Simulation summary

1. KMgBi(100) surface (space group No. 129), 12.2 Å film: BLYP calculated smallest direct gap 0.390 eV; vs measured: bulk KMgBi (P4/nmm): band gap = 0.02 eV (single crystal, 5.2 K, scanning tunnelling spectroscopy)
2. BaLaGaO4(100) surface (space group No. 107), 6.0 Å film: PBE0@PBE calculated smallest direct gap 3.520 eV